Calculated properties

1. cubic IrSbTe (P213, No. 198), compare: elements: RPBE volume calculated with the RPBE functional 23.12 Å^3/atom, E_form (GGA-RPBE) -0.355 eV atom⁻¹
2. defect chalcopyrite CdIn2Te4 (I-4), compare: elements: RPBE volume calculated with the RPBE functional 39.84 Å^3/atom, E_form (GGA-RPBE) -0.417 eV atom⁻¹; vs measured: volume 34.10 Å³/atom (diffraction)
3. antifluorite AsRh2, compare: elements: RPBE volume calculated with the RPBE functional 16.03 Å^3/atom, E_form (GGA-RPBE) -0.425 eV atom⁻¹
4. hexagonal B2Ru3Tm (P6/mmm, No. 191), compare: mixture: RPBE (remark: 4f levels left out) volume calculated with the RPBE functional 13.31 Å^3/atom, E_form (GGA-RPBE) -0.472 eV atom⁻¹; vs measured: volume 12.97 Å³/atom (diffraction)
5. CuNiO(PO4) (C2/m), compare: mixture: RPBE volume calculated with the RPBE functional 12.17 Å^3/atom, E_form (GGA-RPBE) -1.157 eV atom⁻¹, largest magnetic moment on any atom in GGA-RPBE 0.86 Bohr magnetons
6. alpha-NaFeO2-type HfN2Sr, compare: structure: RPBE volume calculated with the RPBE functional 14.79 Å^3/atom, E_form (GGA-RPBE) -1.158 eV atom⁻¹
7. orthorhombic Cu2S4SnTl2 (Ibam, No. 72), compare: mixture: RPBE volume calculated with the RPBE functional 25.43 Å^3/atom, E_form (GGA-RPBE) -0.297 eV atom⁻¹; vs measured: volume 22.58 Å³/atom (175 K, diffraction)
8. monoclinic BiLaSb4 (P21/m, No. 11), compare: mixture: RPBE volume calculated with the RPBE functional 34.02 Å^3/atom, E_form (GGA-RPBE) -0.414 eV atom⁻¹
9. orthorhombic aluminum fluoride oxide (Pmmn, No. 59), compare: mixture: RPBE volume calculated with the RPBE functional 12.63 Å^3/atom, E_form (GGA-RPBE) -3.029 eV atom⁻¹
10. rhombohedral B6CaNi2Sm4 (R-3m, No. 166), compare: mixture: RPBE (remark: 4f levels left out) volume calculated with the RPBE functional 16.72 Å^3/atom, E_form (GGA-RPBE) -0.395 eV atom⁻¹
11. cubic rhodium monosilicide (P213, No. 198), compare: structure: RPBE volume calculated with the RPBE functional 13.32 Å^3/atom, E_form (GGA-RPBE) -0.761 eV atom⁻¹; vs measured: formation enthalpy -122.17 kJ/mol; RhSi (P21/c): volume 13.04 Å³/atom (diffraction)
12. orthorhombic B2BeC2 (Pmmn, No. 59), compare: elements: RPBE volume calculated with the RPBE functional 7.99 Å^3/atom, E_form (GGA-RPBE) -0.083 eV atom⁻¹